crystal  space group  theory  remark  result  lab value
cubic LiCl(100) grown on hexagonal AlN(10-10)  -  r2SCAN+rVV10 with HSE06 band edges  -  valence band lineup (LiCl measured from AlN) -1.85 eV; conduction band lineup (LiCl measured from AlN) 0.399 eV  -
Fm-3m Al(111) on P-3m1 Sm2O2S(01-11)  -  r2SCAN+rVV10 with HSE06 band edges  this method failed a lab check: a barrier's change between two metals on one substrate; 4f levels left out  electron injection barrier 1.19 eV; hole injection barrier 2.74 eV  -
fcc Al(111)/cubic CdF2(111) stack  -  r2SCAN+rVV10  -  closest atomic contact across the interface 1.75 Å; potential step due to the interface dipole -0.277 eV  -
Be in contact with a-ZrO2  -  r2SCAN  a learned potential made the glass  vacuum WF of the gate electrode with the dielectric removed 4.08 eV; work per unit area to separate the interface without relaxation 2.97 J m-2  -
hexagonal BN(0001) grown on cubic SiGe(110), fit 2  -  r2SCAN+rVV10 with HSE06 band edges  -  valence band lineup (BN measured from SiGe) -2.24 eV; conduction band lineup (BN measured from SiGe) 2.26 eV  -
Sn2CdHf9  P4/mmm, no. 123  PBEsol  -  heat of formation -0.22 eV atom⁻¹  -
Fm-3m NaCl(110) on P63/mmc LiO(11-20)  -  r2SCAN+rVV10  -  work of separation 0.921 J m-2; closest atomic contact across the interface 2.30 Å; potential step due to the interface dipole -0.622 eV  -
hexagonal Ru(10-10)/rutile IrO2(110) stack, fit 4  -  r2SCAN+rVV10  -  work of separation 3.23 J m-2; closest atomic contact across the interface 1.83 Å; work function difference (Ru minus IrO2) -1.22 eV  -
emplectite BiCuS2(001) grown on orthorhombic CuSbS2(001)  -  r2SCAN+rVV10 with HSE06 band edges  -  valence band lineup (BiCuS2 measured from CuSbS2) -0.137 eV; conduction band lineup (BiCuS2 measured from CuSbS2) -0.575 eV  -
VN(100)–ML WSSe (Se side down) interface  -  r2SCAN+rVV10  -  energy per unit area to separate the interface into unrelaxed slabs 0.535 J m-2; monolayer–substrate separation 3.08 Å; work function Φ of the contact 3.78 eV; ΔE_vac on adding the sheet 0.803 eV  -
Au2La4O9  P-42_1c, no. 114  r2SCAN  -  mean atomic volume 15.8 Å³ per atom  Au2La4O9 (Pbcn): volume 15.46 Å³/atom (diffraction)
cubic RbCl(100)/monoclinic Y2SiO5(10-1) stack  -  r2SCAN+rVV10  -  work of separation 0.798 J m-2; closest atomic contact across the interface 2.66 Å; potential step due to the interface dipole -2.18 eV  -
α-Cr2O3(0001) grown on SiO2(101) [P4_12_12]  -  r2SCAN+rVV10 with HSE06 band edges  -  valence band lineup (Cr2O3 measured from SiO2) 2.06 eV; conduction band lineup (Cr2O3 measured from SiO2) -0.953 eV  -
Sc3AlO  Pm-3m  r2SCAN  -  mean atomic volume 16.7 Å³ per atom  -
cubic CdTe(111)A grown on orthorhombic Ca2Ge(001), fit 3  -  r2SCAN+rVV10 with HSE06 band edges  -  valence band lineup (CdTe measured from Ca2Ge) -1.20 eV; conduction band lineup (CdTe measured from Ca2Ge) -0.601 eV  -
P-3m1 SnS2(0001) on Pmmn CrSBr(001)  -  r2SCAN+rVV10  -  work of separation 0.186 J m-2; closest atomic contact across the interface 3.52 Å; potential step due to the interface dipole 0.0175 eV  -